Simulation summary

Crystal, Space group, Method, Volume [Å³/atom], lab value
Cr2 K2 Mn1 Se6, C2/m, r2SCAN, 25, -
Ba3 Cr2 O8, R-3m, r2SCAN, 16, volume 15.74 Å³/atom (diffraction)
Bi4 O4 Se3, Cm, HSE06+D3, 19, -
hexagonal Ga2S3, P61, r2SCAN, 22, "Ga2S3 (Cc): volume 21.34 Å³/atom (294 K, diffraction)"
Al1 Fe1 Na2 O12 Si4, C2, r²SCAN+U, 10, -
Ca1 Cu2 Ga2, P4/nmm, r2SCAN, 17, -
delafossite LaCuO2, R-3m, r2SCAN, 18, volume 18.10 Å³/atom (diffraction)
Bi1 Na1 O3, Pnma, r2SCAN, 13, Bi1 Na1 O3 (R-3): volume 14.30 Å³/atom (diffraction)